In the lab, InP0.4As0.6 (alloy, F-43m) shows a band gap of 0.79 eV (film, 77 K, photoluminescence). r2SCAN0 predicts that ordered InP0.4As0.6 in Cm, monoclinic (6 GPa) has a theoretical direct gap Eg,dir of 2.149 eV. SevenNet-l3i5 (machine-learned potential) predicts that SrCu in R-3m (-3% uniaxial strain along [0001]) has a lowest optical-branch frequency at the BZ center (negative for an imaginary mode) of 72.76 cm^-1. When unstrained Ag3PS4 (Pmn21) is measured, the volume is 21.32 Å³/atom (diffraction). DFT-HSE06 predicts that Ag3PS4 in P-43m, cubic (+1% isotropic strain within the (111) plane) has a mean atomic volume of 22.4 Å³/atom. r2SCAN+D3(BJ)-ATM predicts that YTi5Al4 in P4/mmm, tetragonal (same cell size and shape as YSc5Al4) has a net magnetic moment μ of 0.56 Bohr magnetons per atom.